First-principles data

Task: estimate the DFT (r2SCAN) result for the (0001) face of Sn₄SbTe₂ (R-3m, No. 166).
Answer: γ_surf 0.05 J/m2

Task: estimate the DFT (r2SCAN) result for the point defect V_{N}⁰ in MnTaN₂ (manganese tantalum nitride) (Cmcm, No. 63).
Answer: vacancy-induced change in total magnetic moment 0.25 μB

Task: estimate the DFT (r2SCAN) result for Zr2Ti19Al39 (Pmm2).
Answer: magnetic moment 0.02 Bohr magnetons per atom

Task: estimate the r2SCAN+rVV10, against HSE06's band edges result for the point defect Te_{I} in ZnI₂ (zinc iodide) (I4₁/acd, No. 142).
Answer: deepest defect level measured from the nearest band edge 1.81 eV, donor depth below Ec 3.28 eV and dopant acceptor ionisation energy from the valence-band edge 1.81 eV

Q: What does DFT (r2SCAN) give for ZnSc₃InGa₄TiO₁₅ (C2, No. 5)?
A: The r2SCAN electronic dielectric constant is 4.02.

Task: estimate the r2SCAN+rVV10 result for NaCa₃MgRu₂Si₂ (P4/nmm, No. 129).
Answer: mean atomic volume 24.9 Å³/atom

Task: estimate the DFT (r2SCAN) result for Ba10CuB5N12 (P4/mmm).
Answer: magnetic moment 0.00 Bohr magnetons per atom

Task: estimate the hybrid DFT (HSE06) result for (SF₆)(F₂) (R-3, No. 148).
Answer: calculated bandgap 6.78 eV

Q: What does DFT (r2SCAN) give for CoNi₄BiSb₄ (cobalt nickel bismuth antimonide) (Cmcm, No. 63)?
A: The density is 9.40 g/cm^3, the decomposition energy ΔEd (compound minus competing phases) is 52 meV/atom, the cohesive energy per atom is 3.73 eV atom⁻¹ and the N(EF) is 0.51 per eV per atom.

Task: estimate the DFT (r2SCAN) result for the (01-15) face of Y-Os-Ir compound Y₂OsIr₃ (R-3m, No. 166).
Answer: γ_surf 2.19 J/m2

Q: What does hybrid DFT (HSE06) give for Ag₂SiTe₃ (Cmc2₁, No. 36)?
A: The heat of formation is -0.17 eV atom⁻¹.

Q: What does hybrid DFT (HSE06) give for Pb₄O₇ (lead oxide) (R-3, No. 148)?
A: The mean atomic volume is 17.9 Å³/atom.

Q: What does hybrid DFT (HSE06) give for Rb₂SnP₂ (rubidium tin phosphide) (Ibam, No. 72)?
A: The calculated bandgap is 1.99 eV.

Task: estimate the DFT (r2SCAN) result for the Nb-Be compound Nb₃Be₂ (P4/mbm, No. 127).
Answer: magnetic moment 0.00 Bohr magnetons per atom

Q: What does DFT (r2SCAN) give for the point defect Cᵢ in Ni₃Ge₂ (nickel germanide) (P6₃/m, No. 176)?
A: The binding energy of an extra carbon atom to the host lattice is -2.60 eV, the partial atomic volume of a single added C atom is 9.3 Å³ and the total magnetic moment of the cell with one extra C atom relative to the pristine cell is 0.00 μB.

Q: What does r2SCAN+U give for ScIrV₂O₈ (scandium iridium vanadium oxide) (Pnnm, No. 58)?
A: The heat of formation is -2.37 eV atom⁻¹.

Q: What does r2SCAN+rVV10 give for CsTcO₄ (cesium technetium oxide) (Pbcn, No. 60)?
A: The mean atomic volume is 20.4 Å³/atom.

Q: What does DFT (r2SCAN) give for Zr₃CN₂ (P6₃/mmc, No. 194)?
A: The mean atomic volume is 12.4 Å³/atom.

Q: What does DFT (r2SCAN) give for YIn₂O₂ (yttrium indium oxide) (R-3m, No. 166)?
A: The density is 5.77 g/cm^3, the cohesive energy per atom is 5.06 eV atom⁻¹ and the N(EF) is 0.163 per eV per atom.

Task: estimate the r2SCAN+rVV10 result for RbSc15Te16 (P-3m1).
Answer: density 5.51 g/cm^3, decomposition energy ΔEd (compound minus competing phases) 58 meV/atom, cohesive energy per atom 4.55 eV atom⁻¹ and N(EF) 0.66 per eV per atom

Task: estimate the DFT (r2SCAN) result for the (101) surface of Ta2Ru2SnTe (I-42d).
Answer: γ_surf 2.09 J/m2

Q: What does r2SCAN+rVV10 give for NaInGeSe₄ (P2₁, No. 4)?
A: The density is 4.18 g/cm^3, the decomposition energy ΔEd (compound minus competing phases) is 45 meV/atom and the cohesive energy per atom is 3.33 eV atom⁻¹.

Q: What does r2SCAN+rVV10 give for Mg₂SI₂ (P-3m1, No. 164)?
A: The K0 is 28 GPa.

Q: What does DFT (r2SCAN) give for HfMoB₂C (P-6m2, No. 187)?
A: The mean atomic volume is 10.1 Å³/atom.

Q: What does r2SCAN+U give for Cu₆Ge₅O₁₄(SO₄) (P1, No. 1)?
A: The calculated Eg (direct) is 0.21 eV.

Q: What does DFT (r2SCAN) give for the Lu-Sc-W-Ru compound LuSc₂WRu₄ (I4/mmm, No. 139)?
A: The density is 10.95 g/cm^3, the decomposition energy ΔEd (compound minus competing phases) is 41 meV/atom, the cohesive energy per atom is 6.15 eV atom⁻¹ and the N(EF) is 0.29 per eV per atom.

Q: What does DFT (r2SCAN) give for NaU₂Hf₄P₇ (sodium uranium hafnium phosphide) (P6₃/mmc, No. 194) (remark: the magnetic order is undecided)?
A: The magnetic moment is 0.00 Bohr magnetons per atom.

Task: estimate the r2SCAN+rVV10 result for TlSb₃(N₃)₁₂ (P1, No. 1).
Answer: heat of formation 0.60 eV atom⁻¹

Q: What does hybrid DFT (HSE06) give for ordered Mg₀.₅Zn₀.₅Sn₀.₅Ge₀.₅N₂ (Pc, No. 7)?
A: The calculated Eg (direct) is 2.65 eV and the calculated E_gap with SO coupling is 2.65 eV.

Task: estimate the DFT (r2SCAN) result for the (120) face of wurtz-stannite Cu₂HgSiS₄.
Answer: γ_surf 0.25 J/m2

Task: estimate the DFT (r2SCAN) result for chalcopyrite ZnGeAs₂.
Answer: mean atomic volume 22.5 Å³/atom
Experimentally, ZnGeAs2 (I-42d) has a volume of 22.40 Å³/atom (diffraction).

Task: estimate the r2SCAN+D4 result for Cd(OH)F (R3m, No. 160).
Answer: density 4.85 g/cm^3 and decomposition energy ΔEd (compound minus competing phases) 38 meV/atom